{"formula": "Pb2Ge3", "sg": "R3m", "xc": "DFT (PBEsol)", "bulk modulus [GPa]": 44}
{"formula": "LuNbS4", "sg": "C2/c, no. 15", "xc": "PBEsol+DMFT", "largest lasting moment of a d shell in the paramagnet [μB]": 0.037, "largest instantaneous moment of a d shell [μB]": 1.632}
{"formula": "BaP3", "sg": "C2/m, no. 12", "case": "+2% (100) biaxial strain", "xc": "HSE06 hybrid DFT", "calculated band gap [eV]": 1.17}
{"formula": "GaAl5PAs5", "sg": "P3m1, no. 156", "case": "-1.2% (0001) biaxial strain", "xc": "evGW0@r2SCAN", "calculated band gap [eV]": 2.11}
{"formula": "Rh3Sn", "sg": "Pm-3m, no. 221", "xc": "r2SCAN meta-GGA", "phonon-limited resistivity at 300 K [μΩ cm]": 21.5}
{"formula": "Ba6BiSb2Br3", "sg": "C2/m, no. 12", "xc": "DFT (PBEsol)", "calculated band gap [eV]": 0.76}
{"formula": "Zr2ReRh", "sg": "P4/mmm, no. 123", "xc": "LAK", "remark": "doubtful", "mean Fermi velocity [10⁵ m/s]": 4.981}
{"formula": "Cd2ZnSe3", "sg": "P3m1, no. 156", "xc": "WC", "calculated band gap [eV]": 0.50, "observed": "Cd2ZnSe3 (alloy, P63mc): band gap = 1.99 eV (295 K, photoluminescence)"}
{"formula": "RuO2", "sg": "Pa-3, no. 205", "xc": "PET-MAD-S 1.6 (machine-learned potential)", "volume [Å³/atom]": 9.4, "observed": "RuO2 (P42/mnm): volume = 10.45 Å³/atom (diffraction)"}
{"formula": "Lu3As2S", "sg": "P-3m1, no. 164", "case": "lattice parameters set to Sc3As2S values", "xc": "revTPSS", "calculated band gap [eV]": 0.00}
{"formula": "Pt3Zn", "sg": "I4/mmm, no. 139", "xc": "DFT (PBEsol)", "phonon-limited resistivity at 300 K [μΩ cm]": 34.0}
{"formula": "SO2Cl2", "sg": "Fdd2, no. 43", "case": "under 6 GPa pressure", "xc": "DD-r2SCANH", "calculated band gap [eV]": 7.29}
{"formula": "ordered Mg0.5Zn0.5Te", "sg": "P3m1, no. 156", "xc": "PET-OMAD-S+D3(BJ) (machine-learned potential)", "formation energy [eV/atom]": -0.51}
{"formula": "InAl4BP6", "sg": "P3m1, no. 156", "xc": "LDA+SOC", "calculated smallest direct gap [eV]": 0.314}
{"formula": "ordered FeSn1.5Si0.5", "sg": "I4mm, no. 107", "xc": "DFT (PBEsol)", "volume [Å³/atom]": 17.1}
{"formula": "Ta4ZnPd5", "sg": "Cmmm, no. 65", "xc": "DFT (PBEsol)", "density of states within about 0.2 eV of the Fermi level [states/eV per atom]": 0.773, "shear modulus (Hill average) [GPa]": 67.66, "Young's modulus (Hill average) [GPa]": 182.8, "Poisson's ratio (Hill average)": 0.351, "longitudinal speed of sound in a polycrystal [km/s]": 4.567, "transverse speed of sound in a polycrystal [km/s]": 2.188}
{"formula": "ordered Al0.5Ga1.5CO", "sg": "Fmm2, no. 42", "xc": "DFT (PBEsol)", "remark": "doubtful", "mean electronic relative permittivity": 6.366, "long-wavelength refractive index (mean over directions)": 2.523}
{"formula": "TaZrWMo", "sg": "P4mm, no. 99", "xc": "DFT (PBEsol)", "resistivity times mean free path, ρλ (mean over directions) [10⁻¹⁶ Ω m²]": 5.451, "resistivity times mean free path, ρλ (in the basal plane) [10⁻¹⁶ Ω m²]": 5.350, "resistivity times mean free path, ρλ (along c) [10⁻¹⁶ Ω m²]": 5.665, "Poisson's ratio (Hill average)": 0.391, "longitudinal speed of sound in a polycrystal [km/s]": 4.460, "transverse speed of sound in a polycrystal [km/s]": 1.886}
{"formula": "Rb2PdS2", "sg": "Immm, no. 71", "xc": "r2SCAN meta-GGA", "formation energy [eV/atom]": -1.08}
{"formula": "InAl4AsSb4", "sg": "R3m", "case": "on the lattice of InGa4AsSb4", "xc": "PET-OMat-S (machine-learned potential)", "remark": "without LO-TO splitting", "highest zone-center phonon frequency [cm-1]": 340}
{"formula": "CrFeCoGe", "sg": "F-43m, no. 216", "xc": "DFT (PBEsol)", "remark": "doubtful", "elastic constant C12 [GPa]": 171.2, "elastic constant C44 [GPa]": 120.7, "largest spin moment on one atom [μB]": 2.328, "Poisson's ratio (Hill average)": 0.316, "longitudinal speed of sound in a polycrystal [km/s]": 6.081, "transverse speed of sound in a polycrystal [km/s]": 3.156}
{"formula": "LiBiOSe", "sg": "P4/nmm, no. 129", "case": "-2.25% biaxial strain parallel to (001), zero out-of-plane strain", "xc": "DFT (PBEsol)", "remark": "without LO-TO splitting", "highest zone-center phonon frequency [cm-1]": 487}
{"formula": "HfTiCN", "sg": "Pmn21, no. 31", "xc": "r2SCAN+D3(BJ)", "calculated band gap [eV]": 0.00}
{"formula": "LaInSiSn", "sg": "Pmmm", "case": "on the lattice of LaInGaSn", "xc": "r2SCAN+SOC", "density of states within about 0.2 eV of the Fermi level [states/eV per atom]": 0.483}
{"formula": "MgScZr", "sg": "I4mm, no. 107", "xc": "LDA+SOC", "calculated band gap [eV]": 0.00}
{"formula": "Ti3Ga", "sg": "Cmcm", "case": "on the lattice of Ti3Si", "xc": "r2SCAN meta-GGA", "electron-phonon coupling constant λ": 0.274, "electrons' mean free path at 300 K [nm]": 4.745}
{"formula": "LaAgCdP2", "sg": "P3m1, no. 156", "xc": "DFT (PBEsol)", "remark": "doubtful", "mean electronic relative permittivity": 16.41, "long-wavelength refractive index (mean over directions)": 4.051}
{"formula": "InGa3As3P", "sg": "Pm", "xc": "r2SCAN+rVV10", "calculated smallest direct gap [eV]": 0.869}
{"formula": "ordered Si0.5Ge0.5", "sg": "P4322, no. 95", "case": "-1.2% uniaxial strain parallel to [001]", "xc": "WC", "volume [Å³/atom]": 21.7}
{"formula": "AlB2N3", "sg": "Cmc21, no. 36", "xc": "B3LYP", "calculated smallest direct gap [eV]": 6.643}
{"formula": "KSbTe2", "sg": "P4mm, no. 99", "xc": "HSE06 hybrid DFT", "volume [Å³/atom]": 39.5}
{"formula": "MnSnTaS6", "sg": "P3m1, no. 156", "xc": "rVV10", "net magnetic moment [μB/atom]": 0.33}